Calculated properties

According to PET-MAD-S 1.6+D3(BJ) (machine-learned potential), ScGaCl6 (C2) has a formation energy of -1.94 eV per atom. According to HSE06+D3(BJ), Ge₂H₂Cl₄ (P2₁/c) has a calculated bandgap of 5.39 eV. At the HSE06 level, Ti3Ta2N4 (C2/m) (at 4 GPa) shows a mean atomic volume of 10.5 Å^3/atom. At the MS0 level, Mn3Pb3Se5Te (P3m1) (remark: doubtful: it includes the strain energy of another functional's geometry) shows a formation energy of -0.50 eV per atom. At the PBEsol level, LaSrO₄ (C2/m) (C2/m configuration, 54% heteroatomic pairs) shows a mean atomic volume of 15.7 Å^3/atom. According to r2SCAN, Co₆W₇ (R-3m) (-1.2% (10-10) biaxial strain) has a perpendicular strain ε_⊥ along the (10-10) normal of 1.162 %. According to r2SCAN, Sc₂C (P-3m1) has a DOS within ~0.2 eV of E_F of 0.771 states/eV per atom, an average Fermi velocity of 2.211 10⁵ m/s, an elastic stiffness c11 of 194.7 GPa, an elastic stiffness c12 of 61.48 GPa, an elastic stiffness c13 of 14.75 GPa and an elastic stiffness c33 of 153.8 GPa. According to r2SCAN, PbMg₃SrN₄ (Cm) (uniaxially strained by -3% along [001]) has a m_e* of 0.16 m_e. When CS2 (Cmce) is measured, the highest zone-centre phonon is 1530 cm⁻¹ (ATR infrared). At the r2SCAN+D3(BJ) level, CS₂ (P4₂/mnm) (remark: without LO-TO splitting) shows a maximum zone-center phonon frequency (no LO-TO splitting) of 1543 1/cm. According to HSE06, Al₃RuHf₂ (P6₃/mmc) has a DOS within ~0.4 eV of E_F of 0.540 states/eV per atom, a Voigt–Reuss–Hill shear modulus of 91.48 GPa, a Hill Young's modulus E_H of 229.4 GPa, an elastic stiffness c11 of 248.6 GPa, an elastic stiffness c12 of 112.5 GPa and an elastic stiffness c13 of 93.30 GPa. At the MACE-MPA-0 (machine-learned potential) level, ScNbCu4Ga2 (P4/mmm) shows a formation energy of -0.09 eV per atom. According to GW (G0W0 from HSE06), HgAg₂GeSe₂Te₂ (P1) (remark: doubtful) has a calculated bandgap of 0.90 eV. According to PBEsol, Co₅MoWTa (Amm2) has a net magnetization of 0.12 μB per atom. At the r2SCAN level, HfGa2-type Al₂Ti (+3% (001) biaxial strain) shows a DOS within ~0.4 eV of E_F of 0.429 states/eV per atom, a strain energy of 20.01 meV per atom and an average in-plane stress (tensile positive) of 6.466 GPa. At the r2SCAN level, PdTe (Fm-3m) shows a bulk modulus B of 103 GPa. At the PBEsol level, AgSn2Sb (R-3m) (-1.5% biaxial strain in the (0001) plane, other dimensions held) shows a DOS within ~0.2 eV of E_F of 0.416 states/eV per atom, an average Fermi velocity of 9.729 10⁵ m/s, a strain energy of 4.897 meV per atom and an average in-plane stress (tensile positive) of -2.097 GPa. According to optPBE-vdW, ZnAl₃Au₂ (Pn-3m) has a mean atomic volume of 18.9 Å^3/atom. According to vdW-DF-cx, Sr2CaLaNi8 (R3m) (at 12 GPa) has a DOS within ~0.4 eV of E_F of 0.681 states/eV per atom. According to HSE06, ordered Ba₀.₅Ca₀.₅Se₀.₅Te₀.₅ (P2₁/m) (Pm configuration, 50% heteroatomic pairs) has a mean atomic volume of 34.3 Å^3/atom. At the MACE-MPA-0+D3(BJ) (machine-learned potential) level, LiZrCoSi (F-43m) (remark: without LO-TO splitting) shows a maximum zone-center phonon frequency (no LO-TO splitting) of 568 1/cm. At the r2SCAN level, BePb₃S₄ (P4/mmm) shows a formation energy of -0.50 eV per atom. When C10H12N4O5S (P1) is measured, the volume is 9.57 Å³/atom (293 K, diffraction). At the MACE-MPA-0+D3(BJ) (machine-learned potential) level, C₁₀H₁₂N₄O₅S (P1) shows a mean atomic volume of 10.2 Å^3/atom. At the r2SCAN level, CBr₂S₄ (Pna2₁) (remark: doubtful: it includes the strain energy of another functional's geometry) shows a formation energy of 0.02 eV per atom. At the PBEsol level, UCs₂O₄ (Cmmm) (uniaxially strained by +3% along [100]) shows a mean atomic volume of 26.5 Å^3/atom. Measurements on unstrained Sn3U (Pm-3m) find a density of 10 g/cm³ (X-ray diffraction). According to PBEsol, Sn₃U (P4/mmm) (+3% (110) biaxial strain) has a lattice parameter a of 4.592 Å, a unit-cell parameter c of 4.678 Å, a density ρ of 10.01 g/cm³, an average distance from each atom to its closest neighbor of 3.171 Å, a minimum distance from Sn to its nearest neighbors of 3.171 Å and a longest Sn bond length in the first coordination shell of 3.321 Å. At the MS2 level, HfZr2NbS8 (C222) shows a DOS within ~0.4 eV of E_F of 0.379 states/eV per atom. According to r2SCAN+D3(BJ), C₈H₆N₂O₂Te₄ (P-1) has a density ρ of 3.487 g/cm³, an average distance from each atom to its closest neighbor of 1.365 Å, a lattice parameter a of 4.205 Å, a unit-cell edge length b of 6.848 Å, a unit-cell parameter c of 11.60 Å and a Te-site bond distance averaged over the first neighbor shell of 2.060 Å. According to HSE06, GaRe₂C (P-6m2) has a DOS within ~0.2 eV of E_F of 0.459 states/eV per atom and an average Fermi velocity of 5.966 10⁵ m/s. At the r2SCAN level, Al₂Pt₄MnV (P4mm) ([100], [001] shear strain component = +2.25%) shows a DOS within ~0.4 eV of E_F of 0.386 states/eV per atom and a largest atomic spin magnetic moment of 3.911 μB. At the PET-OMat-S+D3(BJ) (machine-learned potential) level, C18H4Br4N4S4 (P-1) (remark: without LO-TO splitting) shows a maximum zone-center phonon frequency (no LO-TO splitting) of 3120 1/cm. At the r2SCAN+D3(BJ)-ATM level, TiNb3S4Se4 (P3m1) (at 1.5 GPa) shows a net magnetization of 0.21 μB per atom. At the LDA level, Pd₃Rh (Cmmm) shows a calculated bandgap of 0.00 eV.